Simulation summary

IrPt<sub>3</sub>Cu<sub>2</sub>Au<sub>2</sub>As (#38)
functional: r²SCAN+rVV10
volume: 15.1 Å³/atom

SbS<sub>2</sub> (#164)
functional: rev-vdW-DF2
volume: 23.4 Å³/atom

ScMnCo<sub>4</sub>Al<sub>2</sub> (#123)
functional: r²SCAN
volume: 12.5 Å³/atom

K<sub>2</sub>GeH<sub>2</sub> (#2)
functional: r²SCAN
volume: 30.2 Å³/atom

PtS<sub>2</sub> (#227)
functional: HSE
volume: 20.7 Å³/atom
measured: PtS2 (P-3m1): volume 18.26 Å³/atom (diffraction)

Lu<sub>2</sub>Sc<sub>2</sub>SiBiTe<sub>2</sub> (#166)
functional: r²SCAN
volume: 26.0 Å³/atom

LaNi<sub>2</sub>Si<sub>2</sub> (#139)
functional: r²SCAN
volume: 16.3 Å³/atom

Bi<sub>4</sub>Se<sub>3</sub>S<sub>3</sub> (#26)
functional: r²SCAN+rVV10
volume: 26.6 Å³/atom

Rb<sub>3</sub>AgAu<sub>3</sub> (#44)
functional: r²SCAN+rVV10
volume: 30.3 Å³/atom

rock salt InTe
functional: r²SCAN
volume: 30.2 Å³/atom
measured: volume 29.22 Å³/atom (diffraction)

Ni5CoS4 (C2)
functional: GGA-PBEsol
volume: 12.7 Å³/atom

Ca<sub>2</sub>Lu<sub>3</sub>N<sub>4</sub> (#164)
functional: r²SCAN
volume: 16.4 Å³/atom